First-principles data

PET-MAD-S 1.6 (machine-learned potential) run on Ta3NbS8, atomically thin sheet (remark: without LO-TO splitting) finished: highest zone-center phonon frequency = 362 cm-1
PET-OMat-S (machine-learned potential) run on wurtzite SiGe (P63mc), +1.6% biaxial strain in the (10-10) plane (remark: without LO-TO splitting) finished: highest zone-center phonon frequency = 391 cm-1; vs experiment: Si0.5Ge0.5 (diamond-type random alloy, Fd-3m): highest zone-centre phonon = 490 cm⁻¹ (film, 300 K, Raman scattering)
SevenNet-0 (machine-learned potential) run on InScO3 (P3m1), in the unit cell of LaScO3 (remark: without LO-TO splitting) finished: highest zone-center phonon frequency = 579 cm-1
PBE+D3(BJ) run on SiO2 (I4/mcm) (remark: without LO-TO splitting) finished: highest zone-center phonon frequency = 1016 cm-1; vs experiment: SiO2 (rutile (stishovite), P42/mnm): highest zone-centre phonon = 967 cm⁻¹ (Raman scattering)
PET-OMat-S (machine-learned potential) run on MgSnO2 (P3m1) (remark: without LO-TO splitting) finished: highest zone-center phonon frequency = 518 cm-1
PBEsol run on TiN (Fm-3m), in the unit cell of ZrN (remark: without LO-TO splitting) finished: highest zone-center phonon frequency = 269 cm-1
MACE-MPA-0 (machine-learned potential) run on NbSe2, atomically thin sheet, uniaxial strain of +0.5% in the sheet plane, transverse to the shortest primitive vector (remark: without LO-TO splitting) finished: highest zone-center phonon frequency = 288 cm-1
rev-vdW-DF2 run on C (Fmmm), uniaxially strained by +2% along [100] (remark: without LO-TO splitting) finished: highest zone-center phonon frequency = 1532 cm-1; vs experiment: C (Fmmm): highest zone-centre phonon = 1584 cm⁻¹ (nanostructure, Raman)
PET-OMAD-S (machine-learned potential) run on TaNb4N5 (R-3m) (remark: without LO-TO splitting) finished: highest zone-center phonon frequency = 604 cm-1
r2SCAN+rVV10 run on GeSn2N4 (I-42d), at 4 gigapascals (remark: without LO-TO splitting) finished: highest zone-center phonon frequency = 788 cm-1
PET-OMat-S (machine-learned potential) run on Y3Ga8 (Immm) (remark: without LO-TO splitting) finished: highest zone-center phonon frequency = 269 cm-1
MACE-MPA-0 (machine-learned potential) run on Cs2Pb2Cl3Br3 (Cm) (remark: without LO-TO splitting) finished: highest zone-center phonon frequency = 225 cm-1
PBE run on B1 NdS, uniaxially strained by -1.2% along [001] (remark: without LO-TO splitting) finished: highest zone-center phonon frequency = 257 cm-1
r2SCAN+D4 run on B4 MgO (remark: without LO-TO splitting) finished: highest zone-center phonon frequency = 542 cm-1; vs experiment: MgO (rocksalt, Fm-3m): highest zone-centre phonon = 396 cm⁻¹ (single crystal, 300 K, infrared spectroscopic ellipsometry)
SevenNet-l3i5 (machine-learned potential) run on Ta2NbN3 (R32), (10-10) in-plane biaxial strain of +0.8% (remark: without LO-TO splitting) finished: highest zone-center phonon frequency = 555 cm-1
PBEsol run on 2H-CuGaO2 (remark: without LO-TO splitting) finished: highest zone-center phonon frequency = 749 cm-1; vs experiment: CuGaO2 (rhombohedral delafossite, R-3m): highest zone-centre phonon = 729 cm⁻¹ (Raman spectroscopy)
PBE run on ScNbN2O (Cmmm), uniaxially strained by +1% along [010] (remark: without LO-TO splitting) finished: highest zone-center phonon frequency = 823 cm-1
SevenNet-l3i5 (machine-learned potential) run on VCrN2 (P4/mmm) (remark: without LO-TO splitting) finished: highest zone-center phonon frequency = 512 cm-1
PBEsol run on Zr4CoIr3Sb4 (P-43m), in the unit cell of Ti4CoIr3Sb4 (remark: without LO-TO splitting) finished: highest zone-center phonon frequency = 283 cm-1
PBE run on RbO4I (I41/a) (remark: without LO-TO splitting) finished: highest zone-center phonon frequency = 810 cm-1; vs experiment: highest zone-centre phonon = 853.3 cm⁻¹ (powder, 293 K, Raman)
PBE+D3 run on CdS (P63mc), in the unit cell of CdSe (remark: without LO-TO splitting) finished: highest zone-center phonon frequency = 258 cm-1; vs experiment: CdS (F-43m): highest zone-centre phonon = 246 cm⁻¹ (film, 4.1 nm, 100 K, in situ resonant Raman)
rigid-ion Morse (force field) run on anatase-type SnO2 (I41/amd) (remark: without LO-TO splitting) finished: highest zone-center phonon frequency = 773 cm-1; vs experiment: SnO2 (rutile, P42/mnm): highest zone-centre phonon = 779.2 cm⁻¹ (powder, Raman)
GFN1-xTB (tight binding) run on PbSe, atomically thin sheet, uniaxial strain of +1% in the sheet plane, transverse to the shortest primitive vector (remark: without LO-TO splitting) finished: highest zone-center phonon frequency = 200 cm-1
RPBE run on Al2NP (P-4m2) (remark: without LO-TO splitting) finished: highest zone-center phonon frequency = 505 cm-1